- ordered Ta₀.₂Nb₀.₈N (R3̄m, No. 166), at a pressure of 6 GPa: rev-vdW-DF2 average volume per atom 11 Å^3/atom
- Co₆Mn (C2/m, No. 12): HISS magnetic moment 2.0 μB per atom
- Sn₂YZn (P4/nmm, No. 129): PET-OMAD-S (machine-learned potential) enthalpy of formation -0.5 eV per atom
- fcc Ar (Fm3̄m, No. 225), at a pressure of 6 GPa: r²SCAN+rVV10 (remark: doubtful) hole effective mass (harmonic mean over directions) 1.387 m0
- CrO₆W (P4/nmm, No. 129), at a pressure of 5 GPa: r²SCAN N(E) within ~0.4 eV of EF 0.115 states/eV per atom
- Al₂CoCu₂Nb (Pmma, No. 51): r²SCAN average volume per atom 13 Å^3/atom
- C₈H₉NS (P1̄, No. 2): HISS calculated smallest direct gap 3.669 eV
- BiLiMn (P4/nmm, No. 129): MACE-MPA-0 (machine-learned potential) (remark: not the ground state; without LO-TO splitting) highest phonon wavenumber at q = 0 (without LO–TO splitting) 284 1/cm
- In2AlGa3Se6 (P1), Cm order: HSE06+D3(BJ) calculated band gap 1.7 eV
- C₂H₂N₆O₄ (P2₁/c, No. 14), at a pressure of 4.5 GPa: LDA average volume per atom 9 Å^3/atom; vs lab value: C2H2N6O4 (P21/c) at ambient pressure: volume 11.47 Å³/atom (293 K, diffraction)
- SrTa2O6 (P4/mmm), +2% biaxial strain in the (001) plane: PET-OMAD-S (machine-learned potential) average volume per atom 14 Å^3/atom; vs lab value: unstrained SrTa2O6 (Pnma): volume 13.12 Å³/atom (diffraction)
- GdKTe₄ (P4/nbm, No. 125): PET-OMat-S (machine-learned potential) enthalpy of formation -1.0 eV per atom
- InO₃Sn (P3̄1m, No. 162): GGA-PBEsol hole effective mass (harmonic mean over directions) 0.780 m0, polycrystalline shear modulus in the Voigt-Reuss-Hill approximation 28.51 GPa, Young's modulus E in the Hill approximation 77.07 GPa, second-order elastic constant C11 161.0 GPa, second-order elastic constant C12 67.58 GPa
- Al₂Ni₄SnY (R3̄m, No. 166): r²SCAN enthalpy of formation -0.4 eV per atom
- Ag₃As₂O₈Sc (C2/m, No. 12), under biaxial strain of +2.4% in the (100) plane: v2-sregTM calculated band gap 1.2 eV
- tetragonal rutile O₂V, +1.5% strain applied along the [110] axis: rMGGAC (remark: doubtful: the run may have ended in a false, metastable or unconverged electronic or spin state) N(E) within ~0.2 eV of EF 0.537 states/eV per atom